First-principles data

[HSEsol] KInS2 (space group I4/mcm): atomic volume = 24.7 Å³/atom; vs experimental value: KInS2 (C2/c): volume 27.91 Å³/atom (diffraction)
[r2SCAN] LiN2Ta (space group P3m1): atomic volume = 11.1 Å³/atom
[r2SCAN] As2AuFeLi2 (space group P-4m2): atomic volume = 17.9 Å³/atom
[r2SCAN+U+rVV10] Cs2F6Mn (space group Fm-3m): atomic volume = 19.1 Å³/atom
[r2SCAN] FeMnZr (space group Imma): atomic volume = 15.3 Å³/atom
[r2SCAN] Be2GdIr2 (space group I4/mmm): atomic volume = 15.3 Å³/atom
[r2SCAN] SrEuTe2 (space group R-3m): atomic volume = 36.6 Å³/atom
[r2SCAN+rVV10] BiClS (space group P21/m): atomic volume = 26.5 Å³/atom; vs experimental value: BiClS (Pnma): volume 25.79 Å³/atom (diffraction)
[PBEsol] NbO (space group Pm-3m): atomic volume = 12.3 Å³/atom; vs experimental value: volume 12.44 Å³/atom (diffraction)
[r2SCAN] BCoNi (space group Fmmm): atomic volume = 8.6 Å³/atom
[PBE] ClCs5I4 (space group R-3m): atomic volume = 56.9 Å³/atom
[r2SCAN] N6Sr (space group Fddd): atomic volume = 14.9 Å³/atom